With DFT-r2SCAN, we obtain for Nd3CuGa3 in C2/m a volume per atom of 23.8 Å³/atom.

Calculations on thortveitite-type cadmium pyroarsenate with DFT-HSE06 yield a volume per atom of 13.9 Å³/atom. Measurements on it find a volume of 13.55 Å³/atom (293 K, diffraction).

With DFT-r2SCAN, we obtain for the (110) face of In2MoO6 in P42/mnm an ionization potential of 7.13 eV.

Calculations on TiCoGe in P-62m with DFT-r2SCAN yield a calculated band gap Eg of 0.00 eV.

Calculations on clinopyroxene LiGe2VO6 with DFT-r2SCAN yield a B0 of 104 GPa.

With r2SCAN, of the electrons alone, at long wavelengths, we obtain for Cu2CdSiSe4 in Pmn21 an optical birefringence of 0.077 and a refractive index of 2.854.

Calculations on CaAsP2 in P-1 with DFT-r2SCAN yield a largest eigenvalue of κ_lat (r2SCAN, phonon BTE, T = 300 K) of 5.08 W/mK and a κL(isotopically pure)/κL(natural) − 1 (r2SCAN, 300 K) of 0.36 %.

With DFT-r2SCAN, we obtain for TiSnO4 in I41/amd a ρ of 5.21 g cm⁻³, an energy relative to competing phases of 416 meV atom⁻¹ and an energy of cohesion of 5.40 eV per atom.

With r2SCAN+rVV10, with independent particles, we obtain for Sc4AsTe3 in P63/mmc (gap: HSE06) a thickness needed to block 193 nm light to OD 3 of 53 nm, a film refractive index at 193 nm of 1.92 and an extinction coefficient κ of the film at a wavelength of 193 nm of 2.01.

Calculations on Pb2Ti3O8 in C2/m with G0W0@r2SCAN (with r2SCAN's spin-orbit coupling added) yield a calculated minimum direct band gap (G0W0+SOC) of 3.35 eV and a calculated direct QP gap minus fundamental QP gap (G_0W_0, SOC included) of 0.21 eV.

With r2SCAN+U, we obtain for K2Mn3(HPO3)4 in R-3m a B0 of 71 GPa.

With DFT-r2SCAN, we obtain for Bi5Ru2O12 in C2/m (remark: with spin-orbit coupling) an energy relative to competing phases of 34 meV atom⁻¹.